compound, space group, system, method, remark, result, lab value
AuSn3Sb2, "I4/mmm, tetragonal", "tin-site germanium (next to 4 Au and 2 Sb), sublattice concentration 1/15", PBEsol, -, density of states within about 0.4 eV of the Fermi level 0.458 states/eV per atom, -
TaW3S3Se5, Cm, "neutral Ta interstitial, 24-atom cell", optB88-vdW, "doubtful: the cells may differ in a second way, such as a distortion that only some of them made, so their differences needn't come from the stated change", density of states within about 0.4 eV of the Fermi level 0.277 states/eV per atom, -
ScVPd14, "P4/mmm, tetragonal", -, r²SCAN+rVV10, -, density of states within about 0.4 eV of the Fermi level 1.075 states/eV per atom; spin polarisation near the Fermi level 16.67 %; largest spin moment on one atom 1.688 μB, -
Mg3TiRh4, "R-3m, rhombohedral", "neutral rhodium on the titanium site, 32-atom simulation cell", BLYP, -, density of states within about 0.4 eV of the Fermi level 0.562 states/eV per atom, -
Pd8GaTe2, "P-1, triclinic", "palladium-site indium (next to 8 Pd and 3 Te), sublattice concentration 1/24", HSE06, -, density of states within about 0.4 eV of the Fermi level 0.314 states/eV per atom, -
Ti4AuIn3, "P4/mmm, tetragonal", "indium-site tin (site 2 of 2), sublattice concentration 1/12", HSE06, -, density of states within about 0.4 eV of the Fermi level 0.617 states/eV per atom, -
La6As3TeSe2, "P-1, triclinic", "neutral lanthanum vacancy (next to 3 As, 1 Se and 2 Te), 36-atom simulation cell", PBEsol, -, density of states within about 0.4 eV of the Fermi level 0.352 states/eV per atom, -
ZrNiInSe3, Cmcm, "neutral Ni-on-Zr antisite, 36-atom cell", LDA, -, density of states within about 0.4 eV of the Fermi level 0.647 states/eV per atom, -
CaLaCo4Ge4, "P4/mmm, tetragonal", "lanthanum-site yttrium, sublattice concentration 1/4", PBEsol, -, density of states within about 0.4 eV of the Fermi level 0.700 states/eV per atom, -
Ta3Nb3W2C4, "P3m1, trigonal", "carbon-site boron (next to 3 Nb and 3 W), sublattice concentration 1/16", BEEF-vdW, -, density of states within about 0.4 eV of the Fermi level 0.393 states/eV per atom, -
TaS2, "R-3m, rhombohedral", "tantalum-site bismuth, sublattice concentration 1/8", r²SCAN-L, -, density of states within about 0.4 eV of the Fermi level 0.446 states/eV per atom, -
D03 Fe3Ge, -, -, optPBE-vdW, -, density of states within about 0.4 eV of the Fermi level 0.906 states/eV per atom; spin polarisation near the Fermi level 2.92 %; largest spin moment on one atom 2.503 μB, "Fe3Ge (Pm-3m): ordered moment 2.2 μB (for Fe, by magnetisation measurements)"
Y2Pt6P, "C2/m, monoclinic", "neutral phosphorus interstitial, 36-atom simulation cell", HSE06, -, density of states within about 0.4 eV of the Fermi level 0.321 states/eV per atom, -
Mo, "Im-3m, cubic", -, optB88-vdW, -, density of states within about 0.4 eV of the Fermi level 0.708 states/eV per atom, -
SnSeTe, Pnma, -, HSE06, -, density of states within about 0.4 eV of the Fermi level 0.176 states/eV per atom, -
CsCl-type RhAl, -, "aluminum-site rhenium, sublattice concentration 1/16", r²SCAN+D3(BJ)-ATM, -, density of states within about 0.4 eV of the Fermi level 0.399 states/eV per atom; spin polarisation near the Fermi level 14.42 %; net spin moment of the cell 3.357 μB; largest spin moment on one atom 1.733 μB, -
LaPd2Al4Si, P4/nmm, "Ga substituting for Si, 1 in 4", PBEsol, -, density of states within about 0.4 eV of the Fermi level 0.379 states/eV per atom, -
CaPt2B2C, "I4/mmm, tetragonal", -, SOGGA, -, density of states within about 0.4 eV of the Fermi level 0.170 states/eV per atom, -
Hf2TaSSe5, "P3m1, trigonal", -, optB88-vdW, -, density of states within about 0.4 eV of the Fermi level 0.267 states/eV per atom, -
Cu2Co2Al7, "C2/m, monoclinic", -, PBEsol, -, density of states within about 0.4 eV of the Fermi level 0.353 states/eV per atom, -
La2Rh2In3, C2/m, -, HSE06, -, density of states within about 0.4 eV of the Fermi level 0.518 states/eV per atom, -
RhNiAl2, "P4/mmm, tetragonal", "rhodium-site platinum (next to 8 Al and 6 Ni), 16.7% Pt substitution", r²SCAN+rVV10, -, density of states within about 0.4 eV of the Fermi level 0.501 states/eV per atom, -
Ti3TaAl4, "C2/m, monoclinic", -, PBEsol, -, density of states within about 0.4 eV of the Fermi level 0.761 states/eV per atom, -
In2NAs, Pmc21, -, PBEsol, -, density of states within about 0.4 eV of the Fermi level 0.094 states/eV per atom, -